cubic perovskite TlMnCl3 (space group Pm-3m) was studied in r²SCAN+U, where its mass per unit volume equals 4.78 g/cm³ and its decomposition energy (negative if stable) equals 15 meV atom⁻¹. As measured, TlMnCl3 (phase not stated) has a density of 4.856 g/cm³ (298 K, from lattice constants).

NiCeP (space group P63/mmc) was studied in r²SCAN, where its mass per unit volume equals 7.08 g/cm³, its decomposition energy (negative if stable) equals 7 meV atom⁻¹, its cohesive energy of the solid equals 5.27 eV per atom and its density of states at the Fermi level equals 0.74 per eV per atom.

Within r²SCAN, Ni2B (space group I4/mcm) (partner: Ru(0001)) is found to have a r²SCAN adhesion energy per unit area on ruthenium (0001) of 3.99 J/m^2, a r2SCAN wetting ratio with Ru(0001) of 0.71 and a r2SCAN interface energy with Ru(0001) of 1.33 J/m^2.

Within r²SCAN, Co15Th2Br2 (space group P-3) is found to have an epitaxial strain on h-BN(0001) (best simple symmetry-preserving lattice match) of 1.6 %.

Within DFT-LDA, ZnTh(BO3)2 (space group P-421m) is found to have a magnetic moment per atom of 0.0 Bohr magnetons per atom.

Within r²SCAN, Co3SrO4 (space group I-42m) is found to have a cell volume per atom of 12 Å³ per atom.

Fe3CoO6 (space group C2) was studied in r²SCAN+U, where its spontaneous magnetization equals 0.00 T and its energetic preference for ferromagnetism over the lowest-lying alternative ordering equals -257 meV per magnetic atom.

Within r²SCAN, Heusler Fe2TiSn (space group Fm-3m) is found to have a mass per unit volume of 8.01 g/cm³, a decomposition energy (negative if stable) of 69 meV atom⁻¹, a cohesive energy of the solid of 4.43 eV per atom and a density of states at the Fermi level of 0.55 per eV per atom.

CoBe (space group Pm-3m) was studied in r²SCAN, where its formation energy from the elements equals -0.2 eV per atom.

Within r²SCAN+U, WCrO3 (space group R-3) is found to have a mass per unit volume of 9.26 g/cm³.

YSeF (space group P4/nmm) was studied in r²SCAN, where its cell volume per atom equals 18 Å³ per atom. When YSeF (Pnma) is measured, the volume is 21.28 Å³/atom (diffraction).

Sc2CBr (space group P63/mmc) was studied in r²SCAN, where its magnetic moment per atom equals 0.1 Bohr magnetons per atom.

BiCaCs (space group P4/nmm) was studied in HSE, where its calculated minimum direct energy gap equals 1.71 eV.

Within r²SCAN, ZrOs (space group Pm-3m) is found to have a shear modulus of elasticity of 110 GPa and an E of 283 GPa.

Within r²SCAN+rVV10, Ca9Sb2As4O2 (space group I4/m) is found to have a mass per unit volume of 3.66 g/cm³, a decomposition energy (negative if stable) of 37 meV atom⁻¹ and a cohesive energy of the solid of 4.29 eV per atom.

calcite-type FeBO3 (space group R-3c) was studied in r²SCAN+U, where its mass per unit volume equals 4.23 g/cm³ and its decomposition energy (negative if stable) equals -28 meV atom⁻¹. In experiments on it, the density is 4.28 g/cm³ (trigonal, 298 K, X-ray density).